Simulation summary

With DFT-r2SCAN, we obtain for the (310) surface plane of cubic W5Nb3 in Im-3m a γ_surf of 3.53 J/m².
With DFT-r2SCAN, we obtain for the (100) surface of VGe in P213 an E_vac − EF of 4.23 eV.
Calculations on hexagonal barium magnesium niobate in P63/mmc with DFT-r2SCAN yield a ΔHf of -3.20 eV/atom.
Calculations on the (10-14) surface plane of rhombohedral Y2CS in R-3m (atoms: as cut) with DFT-r2SCAN yield a semilocal ionization energy of 3.46 eV and a semilocal electron affinity χ = E_vac − EC of 3.33 eV.
With r2SCAN+rVV10, we obtain for the (011) surface plane of orthorhombic SnGaZnSb3 in Imm2 a γ_surf of 0.66 J/m².
Calculations on the (001) surface plane of tetragonal ordered Cd0.5Zn0.5Se in P-4m2 with DFT-r2SCAN yield a γ_surf of 0.49 J/m².
Calculations on Hf6Ir7Al16 in Fm-3m with DFT-r2SCAN yield a cell volume per atom of 15.8 A^3/atom.
Calculations on rhombohedral GaSmTe2 in R-3m with HSE06+D3 yield a ΔHf of -1.09 eV/atom.
Calculations on the (10-11) surface plane of hexagonal GaZr2N in P63/mmc with DFT-r2SCAN yield an E_vac − EF of 3.78 eV.
With r2SCAN+rVV10, we obtain for orthorhombic dicalcium germanide in Pnma a cell volume per atom of 27.4 A^3/atom. In the lab, Ca2Ge (P63mc) shows a volume of 31.39 Å³/atom (diffraction).
With learned potential, on a structure that it relaxed and DFT didn't, we obtain for the (001) surface of YZr4N6 in Cmcm a MLIP adsorption energy of CO at the MLIP-relaxed geometry, without DFT relaxation of -1.66 eV.
With DFT-r2SCAN, we obtain for the (201) surface of RbAg3Sb2 in C2/m an E_vac − EF of 3.41 eV.
With DFT-PBEsol, we obtain for La3CoGe3 in C2/m a shear modulus G of 31 GPa and a Young's modulus (Y) of 80 GPa.
Calculations on the (112) surface of ThNi2P2 in P4/nmm (no spin) with DFT-r2SCAN yield a γ_surf of 1.23 J/m².
With DFT-r2SCAN, we obtain for the (131) surface of TiCo5 in Cmmm a γ_surf of 2.40 J/m².
Calculations on tetragonal GaGdGe in I41md with DFT-r2SCAN yield a maximum local magnetic moment of 7.14 Bohr magnetons, a μ_0M_s of 0.00 T, a modulus of the electron spin polarization P(EF) of 0.00 % and a lowest energy among non-FM spin configurations, referenced to FM of -19 meV per magnetic atom.
Calculations on Nb2CAs MAX phase in P63/mmc with r2SCAN+rVV10 yield a bulk modulus B0 of 221 GPa. In experiments on Nb2CAs (P63/mmc), the bulk modulus is 224 GPa (MAX phase).
With DFT-r2SCAN, we obtain for tetragonal ZnCeGeO in P4/nmm a D_calc of 7.00 g cm⁻³, an energy relative to the most stable decomposition products of -17 meV/atom, an energy of cohesion of 4.81 eV/atom and a DOS(EF) of 0.32 per eV per atom.
Calculations on La2NiO4 in P42/ncm with r2SCAN+U yield a D_calc of 6.95 g cm⁻³ and an energy relative to the most stable decomposition products of 10 meV/atom. Measurements on La2NiO4 (Fmmm) find a density of 7.02 g/cm³ (powder, 298 K, from literature cell parameters, X-ray density).
With PBE0, we obtain for Mg7ReO6(O2)5 in P1 a cell volume per atom of 9.8 A^3/atom.
With DFT-PBEsol, we obtain for the (103) surface plane of orthorhombic TiZr2N in Immm a γ_surf of 1.84 J/m².
With DFT-r2SCAN, we obtain for rock salt hafnium carbide a magnetic moment of 0.00 μ_B/atom.
With DFT-r2SCAN, we obtain for a dilute P dopant in hexagonal Hf4ZnN3 in P63/mmc a ΔH_sol(P on N site) of -0.67 eV, a ΔH_sol(P on N site) at saturation of 2.09 eV and a ΔV per P-for-N substitution of 9.8 Å³.
With DFT-r2SCAN, we obtain for cubic InTa3 in Fm-3m a bulk modulus B0 of 180 GPa.